First-principles data

With PBEsol, we obtain for CaLa2FeO6 (R-3) (-0.5% uniaxial strain along [0001]) a magnetic moment per atom of 0.20 Bohr magnetons per atom.

Calculations on Cd₅S₄Se (Cm) (+2% biaxial strain in the (010) plane) with PBEsol yield an average volume per atom of 26.0 Å³ per atom.

With rev-vdW-DF2, we obtain for HfTi4N5 (I4/m) (-1.5% biaxial strain in the (100) plane) a calculated band gap E_g of 0.00 eV.

Calculations on CHf (P6₃mc) with PBE yield a mass density of 10.03 g cm⁻³, an average nearest-neighbor distance of 2.161 angstrom, a length of lattice vector a of 3.665 angstrom, a c-axis length of 10.85 angstrom and an average distance from the Hf site to its 4 nearest neighbors of 2.181 angstrom. As measured, CHf (cubic, Fm-3m) has a density of 12.3 g/cm³ (293 K).

Calculations on B2 InRh with LDA yield an average volume per atom of 15.7 Å³ per atom. Experiment gives it a volume of 16.32 Å³/atom (diffraction).

Calculations on IMnSbSe₂ (C2/m) (spins ferromagnetic) with r2SCAN yield an average volume per atom of 27.9 Å³ per atom. Experimentally, IMnSbSe2 (C2/m) has a volume of 27.15 Å³/atom (153 K, diffraction).

With r2SCAN+rVV10, we obtain for Co₃Cr₃Ir₂ (P6̄m2) a D(E) averaged from about 0.2 eV below to about 0.2 eV above E_F of 1.004 states/eV per atom.

With PBEsol, we obtain for CsHfI₆Rb (F4̄3m) (remark: without LO-TO splitting) a highest-frequency Γ mode without LO–TO splitting of 153 cm^-1.

Calculations on WMo3S4Se4 (Pm) (+2% biaxial strain in the (001) plane) with rev-vdW-DF2 yield a m_h* (harmonic average over directions) of 0.802 m0, an E_strained − E_unstrained of 10.78 meV per atom and an average of the two in-plane principal stresses (tension taken as positive) of 4.521 GPa.

Calculations on ilmenite LiNbO₃ with PBEsol yield a calculated band gap E_g of 3.90 eV. In the lab, LiNbO3 (trigonal, R3c) shows a band gap of 4.2 eV (single crystal).

With r2SCAN+rVV10, we obtain for B2 CoFe (Pm3̄m) a D(E) averaged from about 0.2 eV below to about 0.2 eV above E_F of 0.331 states/eV per atom, an avg. Fermi velocity v_F of 6.847 10⁵ m/s, a spin polarization near the Fermi level of -20.51 % and a maximum spin magnetic moment on a single atom of 3.056 μ_B. Measurements on it find an ordered moment of 2.9 μB (for Fe).

With PBE+D3(BJ), we obtain for Ga₂SeTe₂ (R3̄m) a formation energy from the elements of -0.23 eV per atom.

With PBEsol, we obtain for GaIn₃ (Cmmm) (-4.5% biaxial strain in the (100) plane, other dimensions held) a D(E) averaged from about 0.2 eV below to about 0.2 eV above E_F of 0.393 states/eV per atom and an average of the two in-plane principal stresses (tension taken as positive) of -6.371 GPa.

Calculations on GaO₃Sc (R32) (at 16 GPa) with PBE yield an average volume per atom of 10.3 Å³ per atom.

With r2SCAN+rVV10, we obtain for BiBr₂P₂V (P6̄m2) a D(E) averaged from about 0.2 eV below to about 0.2 eV above E_F of 0.475 states/eV per atom.

With HSE06, we obtain for GaN₃ScY (P3m1) a calculated lowest direct band-gap energy E_dir of 2.929 eV.

With PBEsol+U, we obtain for Bi₂FeO₆Sc (R3) (+2.25% biaxial strain in the (0001) plane, other dimensions held) (remark: not the ground state) a magnetic moment per atom of 0.50 Bohr magnetons per atom.

With PBEsol, we obtain for C₄Ti₃W (R3̄m) an average volume per atom of 10.0 Å³ per atom.

Calculations on GeNbO₈ScSi (I4̄m2) with HSE06+D3(BJ) yield a calculated lowest direct band-gap energy E_dir of 5.172 eV.

With r2SCAN, we obtain for RuCoNiSi6 (I4mm) a D(E) averaged from about 0.2 eV below to about 0.2 eV above E_F of 0.299 states/eV per atom.

With PET-OMat-S+D3(BJ) (machine-learned potential), we obtain for HfZrSnS6 (P3m1) an average volume per atom of 22.0 Å³ per atom.

Calculations on a sheet of Se₂W with LDA yield a calculated band gap E_g of 1.66 eV.

With GFN1-xTB (tight binding), we obtain for HfO₈Ti₃ (Immm) an average volume per atom of 9.7 Å³ per atom.

Calculations on trigonal Se (P3₂21) (+6.75% shear strain between [1-100] and [0001]) with HSE06 yield a calculated lowest direct band-gap energy E_dir of 0.982 eV. When unstrained Se (P3221) is measured, the smallest direct gap is 1.95 eV (at an unstated temperature).

Calculations on AlCu (R3̄m) with rVV10 yield an average volume per atom of 13.8 Å³ per atom. Experiment gives AlCu (C2/m) a volume of 14.03 Å³/atom (diffraction).

Calculations on MnHfO3 (R3c) with LDA (remark: not the ground state; doubtful) yield a m_h* (harmonic average over directions) of 3.464 m0.

Calculations on MgSnO2 (P4mm) (on the lattice of CdSnO2) with vdW-DF2 yield a CBM effective mass of 0.57 m0.

With PBE, we obtain for WSe3 (P4/nmm) an average volume per atom of 38.1 Å³ per atom.

Calculations on IrO₆V₃ (R3m) (+1.5% biaxial strain in the (0001) plane) with PBE yield a D(E) averaged from about 0.2 eV below to about 0.2 eV above E_F of 0.662 states/eV per atom, an E_strained − E_unstrained of 5.292 meV per atom and an average of the two in-plane principal stresses (tension taken as positive) of 2.739 GPa.

With SevenNet-0 (machine-learned potential), we obtain for O₇Sb₂Si₂ (Fd3̄m) (remark: without LO-TO splitting) a highest-frequency Γ mode without LO–TO splitting of 711 cm^-1.

With PW91, we obtain for CoLuRh (Imma) (+3% biaxial strain in the (001) plane) a magnetic moment per atom of 0.42 Bohr magnetons per atom.

Calculations on GaB3N2P2 (Cm) (+2% biaxial strain in the (001) plane) with PBE+D3(BJ) (remark: doubtful) yield an E_strained − E_unstrained of 8.419 meV per atom.